- Cr4ZnSiC2 (space group P-6m2, no. 187): DFT-PBE computed band gap 0.00 eV
- ZrReS2Te2 (space group P-6m2, no. 187): rev-vdW-DF2 density of states within about 0.2 eV of the Fermi level 0.965 states/eV per atom
- Zr2VCN2 (space group P3m1, no. 156): DFT-PBE resistivity times mean free path, ρλ (along c) 17.74 10⁻¹⁶ Ω m²
- Cu3Au-type MnPt3, moments aligned ferromagnetically: DFT-PBEsol net magnetic moment 1.04 μB/atom; vs expt.: MnPt3 (Pm-3m): saturation moment per atom 1.01 μB
- Ga2Al2NP3 (space group Pm, no. 6): DFT-PBE (remark: doubtful) shear modulus (Hill average) 46.59 GPa, Young's modulus (Hill average) 118.6 GPa, Poisson's ratio (Hill average) 0.273, Vickers hardness (empirical estimate) 7.035 GPa, longitudinal speed of sound in a polycrystal 6.622 km/s, transverse speed of sound in a polycrystal 3.702 km/s
- LiCuI2 (space group Pmn2_1, no. 31): DFT-PBEsol formation energy -0.81 eV/atom
- half-Heusler HfNiSi, biaxial ε∥ = -0.75%, (001) plane: PET-OMat-S (machine-learned potential) volume 15.8 Å³/atom
- NaCl-type tin(II) sulfide, biaxial ε∥ = +2%, (001) plane: DFT-PBEsol energy relative to the unstrained cell 8.457 meV/atom, mean in-plane stress, positive in tension 2.962 GPa